compound; symmetry; case; functional; volume [Å³/atom]; lab value
rhombohedral In₄Al₃GaO₁₂; R3, no. 146; -; SevenNet-l3i5 (machine-learned potential); 11; -
monoclinic Ga₂Al₂GeO₈; C2/m, no. 12; +1% uniaxial strain along [001]; MACE-MPA-0+D3(BJ) (machine-learned potential); 10; -
CuInTe2; I-42d; -; DFT (PBEsol); 30; volume 29.33 Å³/atom (diffraction)
rhombohedral SrAl₂NbO₆; R32, no. 155; -; DFT (PBEsol); 10; -
tetragonal Ga₅P₂As₂Sb; I4̄m2, no. 119; +1.2% biaxial strain in the (001) plane; GFN1-xTB (tight binding); 25; -
tetragonal Ba₂SrPbO; P4/mmm, no. 123; +3.6% biaxial strain in the (001) plane; DFT (PBE); 33; -
tetragonal ordered Mg₀.₅Cd₀.₅Te; P4̄m2, no. 115; -; r2SCAN+D3(BJ); 34; -
LiI; P63mc; -; PET-OMAD-S (machine-learned potential); 32; LiI (Fm-3m): volume 27.00 Å³/atom (diffraction)
orthorhombic GaNbO₄; Cmmm, no. 65; +1.5% biaxial strain in the (001) plane; PET-OMat-S+D3(BJ) (machine-learned potential); 11; unstrained GaNbO4 (C2): volume 12.59 Å³/atom (diffraction)
rhombohedral Ni₃Cu₃Ge₂; R3m, no. 160; at 3 GPa; DFT (PBEsol); 11; -
tetragonal Rb₃RuF₆; I4/mmm, no. 139; -; MACE-MPA-0 (machine-learned potential); 21; -
Cd2SSe; P-4m2; -1.5% biaxial strain in the (110) plane; DFT (PBE); 28; -